Simulation summary

| Crystal | Symmetry | System | Theory | Remark | Result | measured |
|---|---|---|---|---|---|---|
| ordered Si₀.₅Ge₀.₅ | No. 187 | - | HSE06 hybrid DFT | - | lowest q = 0 optical phonon frequency ν_opt (minus sign if imaginary) 67.17 cm⁻¹ | - |
| In4AlSb5 | I-4m2 | - | r2SCAN meta-GGA | without LO-TO splitting | highest Γ-point phonon frequency 306 cm⁻¹ | - |
| ordered ZnS₀.₄Te₀.₆ | No. 119 | - | PET-OMAD-S (machine-learned potential) | - | lowest q = 0 optical phonon frequency ν_opt (minus sign if imaginary) 43.73 cm⁻¹; average lattice thermal conductivity at 300 K 7.882 W/mK; basal-plane (⊥ c) lattice thermal conductivity at T = 300 K 9.193 W/mK; directionally averaged lattice thermal conductivity at 300 K without isotope scattering 8.099 W/mK | - |
| AuBaH₃ | No. 160 | - | GGA-PBEsol | - | volume per atom 15 Å³/atom | - |
| Cu3SbS4 | P-43m | - | r2SCAN+rVV10 | - | density of states within about 0.2 eV of the Fermi energy 0.222 states/eV per atom | - |
| V₂CuO₆ | No. 2 | under uniaxial strain of -1% in the [001] direction | WC | - | maximum site-projected spin moment 0.549 Bohr magnetons | unstrained V2CuO6 (triclinic, P-1): ordered moment 0.7 μB (for Cu, 0 K, powder neutron diffraction with NMR extrapolation) |
| PtZrHfTeS₅ | No. 8 | - | r2SCAN+rVV10 | - | average distance from S to its 3 nearest neighbors 2.514 angstrom; average distance from Te to its 3 nearest neighbors 2.841 angstrom | - |
| CuCdPt₂ | No. 99 | - | r2SCAN meta-GGA | - | volume per atom 15 Å³/atom | - |
| ordered Mg₀.₅Zn₀.₅Se | No. 122 | - | PET-OMAD-S (machine-learned potential) | - | volume per atom 24 Å³/atom | - |
| ordered ZnSe₀.₅Te₀.₅ | No. 160 | ε_biax = +3% in the (0001) plane | r2SCAN meta-GGA | - | unit-cell parameter a 4.295 angstrom; unit cell dimension c 20.06 angstrom; mass per unit volume 5.245 g cm⁻³; average nearest-neighbor distance 2.530 angstrom; shortest Te–neighbor distance in the first coordination shell 2.637 angstrom; longest Te bond length in the first coordination shell 2.643 angstrom | - |
| ordered NaBa₀.₂₅Sr₀.₇₅As | No. 215 | - | GGA-PBEsol | - | bulk modulus B_0 30 GPa | - |
| beta-cristobalite-type GeO2 | I-42d | +1% biaxial strain in the (001) plane | PET-OMat-S (machine-learned potential) | - | volume per atom 17 Å³/atom | unstrained GeO2 (P42/mnm): volume 9.21 Å³/atom (diffraction) |
| SnCdTeO₆ | No. 149 | at the lattice parameters of CdGeTeO₆ | r2SCAN0 | - | theoretical electronic band gap 5.3 eV | - |
| CuSrO₆I | No. 149 | under uniaxial strain of +0.75% in the [11̄00] direction | GGA-PBEsol | - | lowest q = 0 optical phonon frequency ν_opt (minus sign if imaginary) 119.5 cm⁻¹ | - |
| HOF | No. 19 | under an applied pressure of 2 GPa | r2SCAN+D3(BJ) | - | volume per atom 8 Å³/atom | - |
| Ti₃C₂ | No. 164 | - | GGA-PBEsol | - | volume per atom 12 Å³/atom | - |
| V3Pd2 | I4/mmm | on the lattice of V3Au2 | GGA-PBEsol | - | density of states within about 0.2 eV of the Fermi energy 0.943 states/eV per atom | - |
| AlTe | No. 225 | under uniaxial strain of +0.75% in the [001] direction | MS-PBEl | - | density of states within about 0.2 eV of the Fermi energy 0.430 states/eV per atom; Fermi-surface average of v_F 10.15 10⁵ m/s; E(ε) − E(0) 0.363 meV atom⁻¹; uniaxial stress (+ tensile, − compressive) 0.690 GPa | - |
| Ni₂PdRuSi₈ | No. 123 | - | PET-OMat-S (machine-learned potential) | without LO-TO splitting | highest Γ-point phonon frequency 398 cm⁻¹ | - |
| ordered BeZn₀.₅Cd₀.₅Se₂ | No. 6 | - | TASK | - | CBM effective mass 0.25 m_0 | - |
| Sr₂BaS₃ | No. 71 | - | DFT-LDA | - | lowest q = 0 optical phonon frequency ν_opt (minus sign if imaginary) 89.68 cm⁻¹ | - |
| ordered Cd₀.₂₅Zn₀.₇₅Se₀.₇₅Te₀.₂₅ | No. 8 | - | HSE06 hybrid DFT | without LO-TO splitting | highest Γ-point phonon frequency 198 cm⁻¹ | - |
| CdHgBeTe₃ | No. 44 | - | rSCAN | doubtful: it includes the strain energy of another functional's geometry | formation energy per atom -0.3 eV atom⁻¹ | - |
| SnZnAu₂S₃Te | No. 8 | - | r2SCAN meta-GGA | without LO-TO splitting | highest Γ-point phonon frequency 339 cm⁻¹ | - |
| Ge₅C | No. 119 | - | r2SCAN meta-GGA | - | unit-cell parameter a 3.748 angstrom; unit cell dimension c 16.10 angstrom; mass per unit volume 5.508 g cm⁻³; average nearest-neighbor distance 2.270 angstrom | - |
| InLaF₆ | No. 225 | - | r2SCAN meta-GGA | - | formation energy per atom -3.6 eV atom⁻¹ | - |
| IrPt2Sn | P4/mmm | - | HSE06 hybrid DFT | - | elastic stiffness c13 189.7 GPa; elastic stiffness c33 373.3 GPa; elastic stiffness c44 113.6 GPa; ν_H 0.320; isotropic aggregate V_P 4.591 km s⁻¹; v_t (polycrystal) 2.361 km s⁻¹ | - |
| HfSrSi₂O₇ | No. 63 | - | r2SCAN meta-GGA | - | volume per atom 13 Å³/atom | - |
| Cu₂Ag | No. 194 | - | MACE-MPA-0 (machine-learned potential) | - | VRH shear modulus G 37.25 GPa; E_VRH 100.4 GPa; elastic stiffness c11 167.2 GPa; elastic stiffness c12 98.72 GPa; elastic stiffness c13 70.02 GPa; elastic stiffness c33 180.0 GPa | - |
| PtMnBr₆ | No. 148 | - | MS1 | - | maximum site-projected spin moment 4.428 Bohr magnetons | - |
| CsSbS2 | R3m | - | MACE-MPA-0 (machine-learned potential) | - | volume per atom 30 Å³/atom | CsSbS2 (P21/c): volume 32.64 Å³/atom (diffraction) |
| GePb₂Te₃ | No. 164 | under an applied pressure of 6 GPa | CAM-B3LYP | - | theoretical E_g^dir 3.014 eV | - |